Calculated properties

BaSrTi₂N₄ [P4mm, no. 99] by r2SCAN (remark: without LO-TO splitting) → highest-frequency Γ mode without LO–TO splitting 808 cm⁻¹
palmierite-type Ba₃Nb₂O₈ by r2SCAN → cell volume per atom 17.4 Å³/atom [experiment: volume = 17.29 Å³/atom (diffraction)]
GaMo₃Te₃ [P6₃/m, no. 176] by r2SCAN → formation energy per atom -0.22 eV per atom
NbPdAu2 [Pmmn] by r2SCAN → formation energy per atom -0.23 eV per atom
LaAcBr₄F₂ [P6̄m2, no. 187] by r²SCAN+rVV10 → ρ_calc 5.41 g/cc, E_hull (compound itself excluded from the hull) 21 meV atom⁻¹, cohesive energy 5.06 eV per atom
cobalt(III) oxide [R3̄c, no. 167] by r2SCAN → DOS effective mass of electrons m_de 9.28 m_0, lightest principal electron mass 2.01 m_0, largest principal value of the conduction-band effective mass tensor 3.22 m_0, splitting between the lowest and next conduction bands at the conduction band minimum 0.29 eV, hole density-of-states effective mass 8.05 m_0, minimum eigenvalue of the hole effective-mass tensor 2.70 m_0
MgHgIn [I4mm, no. 107] by r²SCAN, from the optical spectrum → Drude plasma frequency 8.19 eV
Rb₂MoSe₄ [Pnma, no. 62] by r²SCAN+rVV10 (remark: without LO-TO splitting) → highest-frequency Γ mode without LO–TO splitting 367 cm⁻¹